DFT results

crystal; space group; functional; volume [Å^3/atom]; experiment
Ta2B (ditantalum boride); I4/mcm; DFT-r2SCAN; 14; volume 13.56 Å³/atom (diffraction)
La6ZnSnN2; Fm-3m; DFT-r2SCAN; 27; -
Y4Ta3C7; R-3m; DFT-r2SCAN; 14; -
CuReO4 (copper(I) perrhenate); P2_1/c; r²SCAN+U; 12; -
Be7Al2P2S4Cl6; C222; r²SCAN+rVV10; 18; -
KLaCu4O8; I-4m2; DFT-HSE06; 15; -
tetragonal Nb5Ge3; -; DFT-PBEsol; 16; -
YZn8Co15S32; R-3m; DFT-r2SCAN; 16; -
BeGa2SiN4; I-4; DFT-r2SCAN; 10; -
Rb2BeSiS4; C2/c; DFT-r2SCAN; 24; -
Cs2NiSb2; Cmcm; DFT-r2SCAN; 38; -
BaTb2Ir6; P-3m1; DFT-r2SCAN; 19; -
NiIr3Si4; P2_1/m; DFT-r2SCAN; 14; -
Li2CaO2; P63/mmc; DFT-r2SCAN; 10; -
TaPd12; Im-3; DFT-r2SCAN; 16; -
Sr6O5; P-1; r²SCAN+rVV10; 19; -
Ni6Rh3Sb7Te5; P31m; DFT-r2SCAN; 21; -
Zn2OH(OH); Cmc21; DFT-r2SCAN; 11; -
LiAlGe2N4; Pc; DFT-r2SCAN; 11; -
Ca2Ag2Bi2Ge2(OH)2Se7; P2_1/m; r²SCAN+rVV10; 21; -
La2BN3; P2_1/c; DFT-r2SCAN; 15; -
CaNi2In2; C2/m; DFT-r2SCAN; 20; -
ZrPt5Al; C2/m; DFT-PBEsol; 15; -
PdAsO4; P2/m; DFT-r2SCAN; 10; -
Y2Te3; Fddd; r²SCAN+rVV10; 35; -
CsCuHg2Si2Te6; P-1; r²SCAN+rVV10; 35; -
Sc4Zr2C5; C2/m; DFT-r2SCAN; 15; -
FeNiSn; F-43m; DFT-r2SCAN; 16; -
high-pressure vanadyl diphosphate; -; DFT-r2SCAN; 11; (VO)2P2O7 (Pca21): volume 11.83 Å³/atom (diffraction)
Mg3CoV4P16O48; P2; r²SCAN+U; 12; -
Ti3Ag2Al4; Cmmm; DFT-r2SCAN; 16; -
Zr4Tl4C3; R-3m; DFT-r2SCAN; 20; -